AlGaS3 [Cmc21], (010) biaxial strain, ε = -1.5% by PBEsol+D3(BJ) -> computed band-gap energy 2.64 eV
CoFe7 [I4/mmm] by DFT-r2SCAN -> elastic constant C13 157.6 GPa, elastic constant C33 235.4 GPa, elastic constant C44 106.6 GPa, maximum atom-resolved spin moment 2.813 μ_B, μ_orb of the most magnetic element 0.040 μ_B, ν_H 0.320
CuMg3RhY3Zn [P-62m] by DFT (LDA) (remark: doubtful: it includes the strain energy of another functional's geometry) -> total-energy difference E − E(ordered P-6) 1.602 meV/atom
Mo5NbW4 [P4/mmm] by BLYP -> average volume per atom 16.8 A^3/atom
BaO12Sc2Te4 [P-1], -1.2% [100] uniaxial strain by DFT-PBEsol -> 50th-percentile optical transition energy 6.778 eV, energy difference ΔE with respect to the unstrained lattice 0.511 meV/atom, uniaxial stress σ (positive in tension) -0.802 GPa
PbCd2SnSe4 [C2] by PET-OMAD-S (machine-learned potential) -> bulk modulus K 57 GPa
AgCuF6 [P312] by vdW-DF2 -> ΔE_f -1.38 eV/atom
SrCuAs [P63/mmc] by DFT-PBEsol -> ΔE_f -0.81 eV/atom
Al5PdY [P4/mmm], +0.5% [100] uniaxial strain by DFT (LDA) -> computed band-gap energy 0.00 eV
Bi2GeO5 [Cmc21], -2.4% [010] uniaxial strain by DFT-HSE06 -> computed minimum direct energy gap 3.962 eV [expt.: Bi2GeO5 (orthorhombic, Cmc21): optical gap 3.35 eV (powder, nanostructure, from absorption edge near 370 nm, nanosheet microflowers, UV-vis diffuse reflectance)]
titanite-type CaGe2O5 [C2/c], at 16 GPa by rigid-ion Morse (force field) -> average volume per atom 10.7 A^3/atom [expt.: CaGe2O5 (P1) at ambient pressure: volume 11.28 Å³/atom (diffraction)]
full-Heusler AlCo2Fe by AM05 -> ΔE_f -0.34 eV/atom [expt.: AlCo2Fe (alloy, Pm-3m): formation enthalpy -90 kJ/mol (298 K, high-temperature direct synthesis calorimetry)]
Au2CuIn [Fm-3m] by DFT-PBEsol -> lowest Γ-point phonon frequency excluding acoustic modes (imaginary reported as negative) 84.18 cm-1
S [C2/c] by rev-vdW-DF2 -> average volume per atom 25.0 A^3/atom [expt.: S (Fddd): volume 25.76 Å³/atom (298 K, diffraction)]
Ba2Na2SeTe2 [C2/m] by LMBJ -> computed minimum direct energy gap 2.946 eV
AuIn2Sb [Amm2] by PET-OMat-S (machine-learned potential) (remark: doubtful: it relaxed to a cell whose proportions differ from the given one's by over 8%) -> lowest Γ-point phonon frequency excluding acoustic modes (imaginary reported as negative) 31.92 cm-1